Q: What does SevenNet-0 (machine-learned potential) give for cubic YNaRb₂Cl₆ in Fm-3m?
A: The volume is 32 Å³/atom.

Q: What does rev-vdW-DF2 give for monoclinic PtCoSe₄ in C2/m?
A: The volume is 19 Å³/atom.

Q: What does DFT-PBEsol give for Sc2Al3Ge2 in C2/m?
A: The volume is 17 Å³/atom.

Q: What does PET-OMAD-S (machine-learned potential) give for YGa in Cmcm?
A: The volume is 23 Å³/atom.
Experimentally, YGa (Cmcm) has a volume of 23.79 Å³/atom (diffraction).

Task: estimate the SevenNet-l3i5 (machine-learned potential) result for GeSi5 in R32.
Answer: volume 21 Å³/atom

Q: What does DFT-r2SCAN give for tetragonal Pb₆Ba₂Se₅S₃ in I4/mmm?
A: The volume is 30 Å³/atom.

Q: What does DFT-HSE06 give for monoclinic ZnMgSr₄Sb₄ in Cm?
A: The volume is 33 Å³/atom.

Task: estimate the DFT-PBEsol result for orthorhombic Ga₃IrCe in Fmm2.
Answer: volume 19 Å³/atom

Q: What does DFT-PBEsol give for monoclinic FeSeS in P2/m?
A: The volume is 15 Å³/atom.

Q: What does SevenNet-l3i5 (machine-learned potential) give for orthorhombic Sn₅AlZn₆Zr₄ in Fmmm?
A: The volume is 19 Å³/atom.

Q: What does r2SCAN+rVV10 give for tetragonal CoRuLaB₂ in I-4m2?
A: The volume is 14 Å³/atom.

Task: estimate the DFT-r2SCAN result for orthorhombic Sn₂Ag₂Ca in Fmmm.
Answer: volume 25 Å³/atom

Q: What does PET-OMAD-S (machine-learned potential) give for orthorhombic MoRe₂Ti₅ in Pmm2?
A: The volume is 16 Å³/atom.

Q: What does r2SCAN+D3(BJ) give for monoclinic Bi₃Ba₂SbO₈ in Cm?
A: The volume is 19 Å³/atom.

Task: estimate the DFT-r2SCAN result for tetragonal Y₂Ba₂Ge₂O in I4/mmm.
Answer: volume 28 Å³/atom

Q: What does MACE-MPA-0 (machine-learned potential) give for orthorhombic NiPt₆Fe₂ in Fmmm?
A: The volume is 14 Å³/atom.